With HSE06, we obtain for Se4VZr in #7 (under biaxial strain of -3.6% in the (001) plane, other dimensions fixed) a computed energy band gap of 0.0 eV.
With PBEsol, we obtain for AsCuF3Li4 in #191 (uniaxial [0001] strain of +0.75%) (remark: doubtful) a uniaxial stress (+ tensile, − compressive) of 0.690 GPa.
Calculations on Te2W in #31 (uniaxial [010] strain of -2%) with vdW-DF-C09 yield a D(E) averaged from about 0.4 eV below to about 0.4 eV above EF of 0.247 states/eV per atom.
With PBE, we obtain for chalcopyrite ZnSiP2 in I-42d a ρ_calc of 3.336 g/cm3, an average nearest-neighbor distance of 2.299 Å, a lattice parameter a of 5.419 Å, a cell parameter along the c axis of 10.54 Å and a Si-site bond length averaged over the 4 nearest neighbours of 2.272 Å. As measured, ZnSiP2 (I-42d) has a density of 3.391 g/cm³ (chalcopyrite, X-ray) and a = 5.4, c = 10.44 Å.
Calculations on O5SnW in #31 (uniaxial [100] strain of -1.5%) with PBE yield a directionally averaged hole effective mass (harmonic mean) of 2.438 m_e, a total energy per atom referenced to zero strain of 2.444 meV atom⁻¹ and a uniaxial stress (+ tensile, − compressive) of -3.452 GPa.
Calculations on BaO in #129 with PBEsol+D3(BJ) yield a computed energy band gap of 3.5 eV. Measurements on BaO (NaCl structure, Fm-3m) find a band gap of 3.98 eV (2 K, direct, at X).
Calculations on Ga5InS2Se4 in #8 with r²SCAN+rVV10 yield a computed energy band gap of 1.3 eV.
With r2SCAN, we obtain for HfCo2NiSi4 in Pm a Co-site bond length averaged over the 10 nearest neighbours of 2.541 Å.
With SevenNet-l3i5 (machine-learned potential), we obtain for CdZn2S3 in P3m1 (on the lattice of CdZn2Se3) a bulk modulus K of 29 GPa.
Calculations on Li3Cu3PAs in P3m1 (+2% uniaxial strain along [1-100]) with PBEsol yield a D(E) averaged from about 0.2 eV below to about 0.2 eV above EF of 0.060 states/eV per atom, a total energy per atom referenced to zero strain of 0.109 meV atom⁻¹ and a uniaxial stress (+ tensile, − compressive) of 0.620 GPa.
With PBEsol, we obtain for CO8Si2Sn in #156 (P = 1.5 GPa) a lattice parameter a of 5.259 Å, a cell parameter along the c axis of 8.663 Å, a ρ_calc of 2.520 g/cm3, an average nearest-neighbor distance of 1.528 Å, a minimum distance from O to its nearest neighbors of 1.364 Å and a maximum distance from O to its first-shell neighbors of 1.609 Å.
With PBEsol, we obtain for CHfN2Nb2 in #44 (uniaxial [010] strain of +1.2%) a lattice parameter a of 3.132 Å, a lattice parameter b of 4.455 Å, a cell parameter along the c axis of 9.535 Å, a ρ_calc of 10.09 g/cm3, an average nearest-neighbor distance of 2.202 Å and a minimum distance from C to its nearest neighbors of 2.174 Å.